Formula	Symmetry	System	Method	Remark	Maximum zone-center phonon frequency (no LO-TO splitting) [1/cm]	measured
NiO	P42/mmc	+2% uniaxial strain along [100], other dimensions held	DFT-PBEsol	without LO-TO splitting	660	unstrained NiO (R-3m): highest zone-centre phonon = 398.6 cm⁻¹ (295 K, infrared reflectivity)
Al3As2Sb	P3m1, No. 156	-	SevenNet-0+D3(BJ) (machine-learned potential)	without LO-TO splitting	342	-
HfTe2	P-3m1, No. 164	-	optB88-vdW	without LO-TO splitting	164	-
CuInSn2O6	R3, No. 146	-	MACE-MPA-0 (machine-learned potential)	without LO-TO splitting	565	-
Hf2Ti2CN3	R-3m, No. 166	-	PET-MAD-S 1.6 (machine-learned potential)	without LO-TO splitting	655	-
NaSbTe2	R-3m, No. 166	uniaxial [0001] strain of +1.2%	DFT-PBEsol	without LO-TO splitting	165	-
Pd2CuAg	C2/m	-	PET-OMat-S (machine-learned potential)	without LO-TO splitting	212	-
ZrRuN2	R-3m, No. 166	shear strain of +3.6% between the [0001] and [1-100] directions	BLYP	without LO-TO splitting	583	-